Simulation summary

formula  space group  system  functional  remark  result  lab value
monoclinic Ba2BiTaO6  -  under biaxial strain of +1.5% in the (010) plane  CAM-B3LYP  -  calculated min. direct gap 6.462 eV  Ba2BiTaO6 (R-3): band gap 3.2 eV (film, 40 nm, optical absorption)
TiTaRu2Ga4  P4mm  -  r²SCAN  -  formation energy from the elements -0.29 eV per atom  -
H2Ca2O3  P-3m1  +1.6% uniaxial deformation along [11-20], cell otherwise fixed  r2SCAN+rVV10  -  median ħω of optical transitions 10.34 eV; strain energy per atom 0.949 meV/atom; uniaxial stress (+ tensile, − compressive) 2.076 GPa  -
Fe2Sb3  R-3c  +1.5% biaxial strain in the (0001) plane, other dimensions held  SevenNet-0 (machine-learned potential)  doubtful: it relaxed to a cell whose proportions differ from the given one's by over 8%  strain energy per atom 5.906 meV/atom; average in-plane stress (tensile positive) 3.046 GPa  -